GW (G0W0 from PBE) predicts that CsPbI2Br (P4/mmm) (at 4 GPa) has a computed lowest direct bandgap of 1.161 eV.
r²SCAN predicts that Cu3PS4 (Pm) (+1.6% biaxial strain in the (001) plane) has a longest Cu bond length in the first coordination shell of 2.384 Å and a (001) out-of-plane strain of -1.305 %.
HSE06 gives orthorhombic GeScBiTe4 (#22) a computed electronic band gap of 0.0 eV.
As measured, unstrained BiTaO4 (P-1) has a band gap of 2.77 eV (powder, UV-visible diffuse reflectance). LDA gives tetragonal BiTaO4 (bismuth tantalate) (#141) (-2% uniaxial strain along [001]) a computed lowest direct bandgap of 3.283 eV.